r2SCAN+SOC predicts that TiNb2Si2C5 (space group R3m) (on the lattice of HfNb2Si2C5) has a computed energy band gap of 0.0 eV.

AM05+SOC predicts that monoclinic FrRbSe2S2 (space group #12) has a computed energy band gap of 0.0 eV.

PBEsol gives cubic B4As3P (space group #215) a computed energy band gap of 1.1 eV.

HISS gives CaPtCN (space group P4/nmm) (on the lattice of CaNiCN) a computed energy band gap of 0.0 eV.

HSE06+D3(BJ) predicts that monoclinic BiSbAlS4Cl (space group #8) has a computed energy band gap of 2.2 eV.

HSE06 predicts that orthorhombic ordered AgNa0.5Li0.5ZnSe2 (space group #21) has a computed energy band gap of 1.8 eV.

BEEF-vdW gives cubic IrCu2Al (space group #216) a computed energy band gap of 0.0 eV.

DD-RSH-CAM predicts that palmierite-type Ba3Nb2O8 (space group R-3m) has a computed energy band gap of 7.7 eV.

DSH+SOC predicts that orthorhombic ScIn3O6 (space group #31) has a computed energy band gap of 3.7 eV.

r2SCAN+rVV10 predicts that ScTa2Fe3 (space group P4/mmm) has a computed energy band gap of 0.0 eV.

r2SCAN predicts that half-Heusler TaIrSn has a computed energy band gap of 1.2 eV. In the lab, it shows an optical gap of 2.4 eV (diffuse reflectance).

r2SCAN+rVV10 gives cubic In2MnZnF6 (space group #225) (-1% equibiaxial strain in (110)) a computed energy band gap of 2.3 eV.

PBEsol0 gives rhombohedral ordered Mg0.2Cd0.8S0.2Se0.8 (space group #160) a computed energy band gap of 2.4 eV.

DD-PBE0 gives tetragonal BiNbO4 (space group #141) a computed energy band gap of 4.2 eV. Experiment gives BiNbO4 (phase not stated) a band gap of 2.6 eV.

r2SCAN predicts that tetragonal RuIn3 (space group #136) (+2% equibiaxial strain in (110), other strain components zero) has a computed energy band gap of 0.4 eV.

rVV10 gives trigonal ZrSn2S3Se3 (space group #156) (+1% equibiaxial strain in (0001)) a computed energy band gap of 0.5 eV.

HSE06 gives orthorhombic LaGdGa2Al6 (space group #38) a computed energy band gap of 0.0 eV.

revTPSS gives Zr2Fe2Al (space group Immm) a computed energy band gap of 0.0 eV.

revTPSS gives hexagonal HfVCN (space group #187) (with the lattice vectors of HfNbCN) a computed energy band gap of 0.0 eV.

HSE06 predicts that trigonal Cr7Al2 (space group #164) has a computed energy band gap of 0.0 eV.

PBEsol gives tetragonal Ti2Ni (space group #140) a computed energy band gap of 0.0 eV.

HSEsol predicts that tetragonal TlHSe (space group #107) (with the lattice vectors of CsHSe) has a computed energy band gap of 2.5 eV.

B3PW91 predicts that Ba3Lu4O9 (space group R3) has a computed energy band gap of 5.3 eV. Experiment gives it a band gap of 5.64 eV (powder, diffuse reflectance).

HSE06 predicts that Si7Sn (space group I-42m) has a computed energy band gap of 1.0 eV.